TmAgGe (P-62m): theory against experiment

Lattice constant a. Calculations give 6.904 Å with LDA. Measurements give 7.05 Å (hexagonal AlNiZr-type (ordered Fe2P), 300 K, powder X-ray diffraction) and 7.056 Å (powder X-ray diffraction at room temperature).

Lattice constant c. Calculations give 4.184 Å with LDA. Experiment gives 4.14 Å (hexagonal AlNiZr-type (ordered Fe2P), 300 K, powder X-ray diffraction) and 4.145 Å (powder X-ray diffraction at room temperature).